First-principles data

Task: estimate the HSE06@PBE result for GeO6Si2 (space group C2, No. 5) (-0.75% strain applied along the [001] axis).
Answer: calculated smallest direct gap 6.691 eV

Q: What does GLLB-SC give for ordered Ga0.75Al0.25N (space group P3m1, No. 156) ((0001)-plane biaxial strain: +1%)?
A: The hole mass (harmonic mean over directions) is 0.547 m_e.

As measured, unstrained BaSe (cubic, Fm-3m) has a refractive index of 2.268 (at 589 nm, 298 K). As measured, unstrained BaSe (rock-salt, Fm-3m) has an electronic permittivity of 4.97.
Task: estimate the PBEsol result for BaSe (space group Fm-3m) (on the lattice of BaTe).
Answer: mean electronic relative permittivity 5.086, long-wavelength refractive index (mean over directions) 2.255 and birefringence (extraordinary less ordinary index) 0.000

Experimentally, HgSe (F-43m) has a bulk modulus of 50 GPa.
Q: What does PET-OMat-S (machine-learned potential) give for tiemannite (HgSe)?
A: The bulk modulus is 39 GPa.

In the lab, Cr2O3 (R-3c) shows a volume of 9.64 Å³/atom (diffraction).
Q: What does rigid-ion Morse (force field) give for α-Cr2O3?
A: The volume is 10 Å³/atom.

Q: What does PBE give for Ti2N2O (space group Cmc21) (+3.6% shear strain between [100] and [001])?
A: The energy relative to the unstrained cell is 1.597 meV/atom and the shear stress is 0.843 GPa.

When unstrained TiO2 (anatase, I41/amd) is measured, the electron mass is 1 m_e (single crystal).
Q: What does PBE give for TiO2 (titanium oxide) (space group P6_222, No. 180) ((10-10)-plane biaxial strain: -2%)?
A: The mean electron effective mass is 1.20 m_e.

Q: What does rigid-ion Morse (force field) give for Zr3GeO8 (space group P2/m) (remark: without LO-TO splitting)?
A: The highest zone-center phonon frequency is 944 cm-1.

Task: estimate the LDA result for Li6Pb5Al (space group P3m1) (remark: doubtful: it includes the strain energy of another functional's geometry).
Answer: formation energy -0.2 eV/atom

In the lab, PtZn (P4/mmm) shows a volume of 14.40 Å³/atom (diffraction).
Q: What does PBE give for L10 PtZn (space group P4/mmm)?
A: The volume is 15 Å³/atom.

Task: estimate the r2SCAN result for AuBiOSe (space group R3m, No. 160).
Answer: density of states within about 0.2 eV of the Fermi level 0.101 states/eV per atom

Task: estimate the PET-OMat-S (machine-learned potential) result for Mn2HgPb intermetallic (space group P4/mmm, No. 123) (remark: not the ground state; without LO-TO splitting).
Answer: highest zone-center phonon frequency 131 cm-1